crystal  symmetry  system  theory  remark  total magnetic moment per atom [μB/atom]  expt.
inverse Heusler Fe2NiSi  -  -  MS2  -  1.26  saturation moment per atom = 1.025 μB (inverse Heusler, Hg2CuTi type, SQUID magnetometry)
Cu2NiSe3  P-6m2, No. 187  pressurized to 4.5 GPa  PBE  doubtful  0.09  -
LiMgPdSn-type MnFeCoGe  -  -  PBE  -  1.00  saturation moment per atom = 1.02 μB (polycrystal, 5 K, saturation magnetisation)
PrBiTe2Cl2  P4mm, No. 99  +1% uniaxial deformation along [110], cell otherwise fixed  PBE+D3  -  0.33  -
ZnFeNiO4  Imma, No. 74  -  r2SCAN  -  0.17  -
RuNbO4  Cmmm, No. 65  -  PBEsol  -  0.05  -
BaNiSe2  R-3m, No. 166  +1% isotropic strain within the (0001) plane  optB88-vdW  -  0.00  -
Mn3Ga  Pm-3n, No. 223  uniaxial [111] strain of +1%  r2SCAN  -  2.89  unstrained Mn3Ga (tetragonal D0_22, I4/mmm): saturation moment per atom = 0.25 μB (approximate value)